Simulation summary

Task: estimate the DFT (PBEsol) result for a (001) film of titanium disilicide (thickness t ≈ 9 Å).
Answer: density of states within about 0.2 eV of the Fermi level 0.768 states/eV per atom

Q: What does DFT-LDA give for monoclinic ordered PtCoGa1.5Al1.5 [Pm, no. 6]?
A: The density of states within about 0.4 eV of the Fermi level is 0.454 states/eV per atom.

Task: estimate the PBE+D3 result for a nitrogen-on-oxygen substitution (6-fold site) in hexagonal lanthanum oxide [P-3m1, no. 164] (+1.5% biaxial strain in the (0001) plane, 1/18 doping).
Answer: net spin moment of the cell 1 μB and largest spin moment on one atom 0.855 μB

Q: What does rev-vdW-DF2 give for a sheet of WMoSe4 [Pmmn] (1 layer)?
A: The calculated band gap is 1.52 eV.
In experiments on Mo0.5W0.5Se2 (monolayer, P63/mmc), the optical gap is 1.57 eV (monolayer, 300 K, photoluminescence).

Q: What does DFT (r2SCAN) give for ferroelectric sodium nitrite(010) surface (t_film = 8.1 Å)?
A: The ionization potential is 6.53 eV.

Task: estimate the DFT (PBEsol) result for a neutral Ga-on-Sb antisite (site 2 of 2) in In2Ga4P3Sb3 [Pmm2] (24-atom cell, from the pure elements).
Answer: formation energy 0.76 eV

Q: What does PBE+D3(BJ) give for zinc-blende aluminum phosphide(110) surface (t_film = 7.8 Å)?
A: The surface energy is 1.15 J/m².

Q: What does hybrid DFT (HSE06) give for a sheet of ordered Sn0.5Ge0.5Te0.5Se0.5 (remark: doubtful: it includes the strain energy of another functional's geometry)?
A: The energy of mixing from SnGeSe2 and SnGeTe2 as such sheets is 6.474 meV/atom.

Q: What does DFT-LDA give for orthorhombic nickel monosilicide [Pmmn, no. 59] (+0.75% biaxial strain in the (001) plane)?
A: The density of states within about 0.4 eV of the Fermi level is 0.294 states/eV per atom.

Q: What does DFT (PBE) give for rhombohedral Al2Li3(0001) surface [R-3m, no. 166] (t_film = 9.4 Å)?
A: The surface energy is 1.85 J/m².

Q: What does HSE06@PBE give for a sheet of ordered In0.5Ga0.5Se0.125S0.375Te0.5 (remark: doubtful)?
A: The ionization potential is 5.77 eV.

Task: estimate the EAM (force field) result for CoFe [R-3m].
Answer: volume 11.3 Å³ per atom
In the lab, CoFe (Pm-3m) shows a volume of 11.66 Å³/atom (diffraction).

Q: What does PBE+D3(BJ) give for a sheet of rhombohedral ordered InSe0.5S0.5 [R3m, no. 160] (2L)?
A: The mean distance to the nearest neighbour is 2.599 Å, the height between the outermost atoms is 13.47 Å and the mean spacing of the layers is 8.187 Å.

Q: What does DFT (PBEsol) give for Zn substituting for Ge in LaCu2Ge2 [I4/mmm] (1 in 10)?
A: The density of states within about 0.4 eV of the Fermi level is 0.331 states/eV per atom.

Q: What does WC give for BaSrZrSnO6 [I4/mmm] (remark: doubtful: it includes the strain energy of another functional's geometry)?
A: The formation energy is -2.99 eV per atom.

Task: estimate the DFT (PBE) result for an indium-on-aluminum substitution (site 2 of 4) in triclinic Al2GaP3 [P1, no. 1] (substitution level 1/8).
Answer: lattice constant a 3.911 Å, lattice constant b 6.430 Å, lattice constant c 10.34 Å, mean distance from the doped site to its 4 nearest neighbours 2.529 Å and change in volume per atom 1.977 %